Crystal, Symmetry, System, Method, Remark, Result, expt.
Ba3W2O9, R-3m, at 1.5 GPa, MACE-MPA-0+D3(BJ) (machine-learned potential), -, average volume per atom 14 Å^3/atom, Ba3W2O9 (R-3c) at ambient pressure: volume 14.80 Å³/atom (diffraction)
CaGeC2O6, "R-3, No. 148", -, r2SCAN, -, density ρ 3.175 g/cc; average nearest-neighbor distance 1.504 Å; a 4.998 Å; lattice parameter c 16.88 Å; average distance from the Ge site to its 6 nearest neighbors 2.343 Å, -
PtAgO2, "P2/m, No. 10", -, r2SCAN, -, average volume per atom 14 Å^3/atom, -
LiGaSe2 (lithium gallium selenide), "P-4m2, No. 115", -, HSE06, doubtful: it includes the strain energy of another functional's geometry, formation energy from the elements -1.0 eV per atom, -
ZnAlGaSe2Te2, "C2, No. 5", -, HSE06, doubtful: it includes the strain energy of another functional's geometry, formation energy from the elements -0.7 eV per atom, -
D1a MoNi4, -, +1.5% [110] uniaxial strain, r2SCAN, -, average volume per atom 11 Å^3/atom, unstrained MoNi4 (I4/m): volume 11.66 Å³/atom (diffraction)
AgTi4, "R-3m, No. 166", -, rev-vdW-DF2, -, "near-Fermi-level density of states (DOS, window half-width ≈ 0.2 eV) 1.390 states/eV per atom", -
LaRu2Si, Cmcm, -, PBEsol, -, "near-Fermi-level density of states (DOS, window half-width ≈ 0.2 eV) 0.640 states/eV per atom", -
Sc2Se2Te, Immm, -, mBJ, -, m_e* 0.77 m0, -
ordered Zn0.5Cd0.5S0.25Se0.75, "P-421m, No. 113", with the lattice vectors of Mg2Zn2SSe3, HSE06, -, calculated lowest direct bandgap 2.165 eV; median optical transition energy 6.804 eV, -
CdTa2O6 (cadmium metatantalate), "C2/m, No. 12", -, v2-sregTM, -, calculated lowest direct bandgap 4.107 eV, -
Sc2MnVO6, "R3, No. 146", -, PBEsol, -, max. atomic spin moment m_s 3.727 μ_B, -
AlAsO4 (aluminum arsenate), "P1, No. 1", -, PBEsol, -, formation energy from the elements -1.9 eV per atom, AlAsO4 (P3121): formation enthalpy -1431.1 kJ/mol (298.15 K)
MgPb2ZnSe4, I-4, -, HSE06, -, average volume per atom 31 Å^3/atom, -
W2RhNi8, "C2/m, No. 12", -, v2-sregTM, -, "near-Fermi-level density of states (DOS, window half-width ≈ 0.4 eV) 0.963 states/eV per atom", -
Sb2O3 (antimony trioxide), "P21/m, No. 11", pressure: 6 GPa, r²SCAN+D3(BJ), -, average volume per atom 15 Å^3/atom, Sb2O3 (Fd-3m) at ambient pressure: volume 17.10 Å³/atom (diffraction)
3R-Lu2CCl2, -, -1% [1-100] uniaxial strain, HSE06+D3(BJ), -, calculated energy band gap 1.7 eV, -
VAl12, Im-3, -, PET-OMat-S (machine-learned potential), -, average volume per atom 17 Å^3/atom, -
ordered SrZn1.5Cd2.5, "P-4m2, No. 115", -, PET-MAD-S 1.6 (machine-learned potential), -, bulk modulus B 46 GPa, -
C2H6Zn, "P21/c, No. 14", pressure: 8 GPa, r²SCAN+D4, -, hole conductivity effective mass (directional harmonic mean) 1.377 m0, -
Hf2CSb, "P63/mmc, No. 194", -, SevenNet-0 (machine-learned potential), -, formation energy from the elements -0.8 eV per atom, -
TiPt2S3Se3, "P3m1, No. 156", -, rev-vdW-DF2, -, average volume per atom 20 Å^3/atom, -
SrCu2GeSe4, "I-42m, No. 121", -, SevenNet-l3i5 (machine-learned potential), -, average volume per atom 24 Å^3/atom, -
Y2Co2CIn2, "C2/m, No. 12", -, PBEsol, -, density ρ 7.041 g/cc; average nearest-neighbor distance 2.204 Å; a 11.16 Å; b-axis length 3.808 Å; lattice parameter c 7.386 Å; lattice angle β of the conventional cell 126.2 °, -